First-principles data

Formula; Space group; Case; Theory; Remark; Result; experiment
Be4MgTe5; I-4m2; -; HSE06; -; "onset of the high-absorption region (α ≥ 10/μm) 4.222 eV; reflectivity at 589 nm 20.61 %; refractive index n (λ = 589 nm) 2.663; imaginary part of the refractive index at 589 nm 0.000; refractive index n (λ = 193 nm) 2.185; imaginary part of the refractive index at 193 nm 3.147"; -
NbNi2; Fd-3m; -; MN15-L; -; density of states within about 0.2 eV of the Fermi energy 1.711 states/eV per atom; -
NbAs2; C2/m; biaxial ε∥ = +2.4%, (001) plane; HSE06; -; calculated electronic band gap 0.00 eV; unstrained NbAs2 (C2/m): band gap = 0 eV (a metal, no gap)
B2 IrAl; -; +0.75% strain applied along the [001] axis; HSE06; doubtful; average band velocity magnitude at EF 6.425 10⁵ m/s; -
Li7In; P-1; -; LDA; -; calculated electronic band gap 0.00 eV; -
Sr3V2Se7; I4/mmm; -; HSE06; -; magnetic moment 0.19 μ_B/atom; -
Pt4Si; P4/nmm; -; MACE-MPA-0 (machine-learned potential); -; min. optical phonon freq. at Γ (imag. as negative) 46.62 cm^-1; -
Zr4Co3NiSi4; I-42m; biaxial ε∥ = +1%, (001) plane; r2SCAN; -; "density of states within about 0.4 eV of the Fermi energy 0.799 states/eV per atom; spin polarization P close to the Fermi level -47.31 %; maximum atom-resolved spin moment 0.826 μB"; -
TaTi3C2Ge2; Pmm2; -; PET-OMat-S (machine-learned potential); without LO-TO splitting; highest phonon wavenumber at q = 0 (without LO–TO splitting) 696 cm^-1; -
CuRuTi2; P4/mmm; -; r2SCAN; -; "mass per unit volume 7.505 g/cm^3; average nearest-neighbor distance 2.650 Å; cell parameter a 3.066 Å; cell parameter along the c axis 18.38 Å; mean bond length between the Ti site and its 14 nearest neighbours 2.831 Å"; -
LiYbCd; P-6m2; -3% strain applied along the [11-20] axis; r2SCAN; -; V/N 24.8 Å3/atom; -
Ti2Pd2GaSb; Ama2; P = 2.5 GPa; HSE06; -; V/N 18.0 Å3/atom; -
Cu3Sn; I4/mmm; -; r2SCAN; -; "density of states within about 0.2 eV of the Fermi energy 0.228 states/eV per atom; average band velocity magnitude at EF 10.09 10⁵ m/s"; -
Cd2Sn2HgTe5; P-1; -; PBEsol; -; V/N 28.4 Å3/atom; -
Zr2TiPtS8; P2/m; +2.4% strain applied along the [010] axis; SevenNet-l3i5+D3(BJ) (machine-learned potential); -; V/N 19.8 Å3/atom; -
Rb4RuO4; C2/m; in the Cs4RuO4 lattice; PBEsol; -; calculated electronic band gap 0.26 eV; -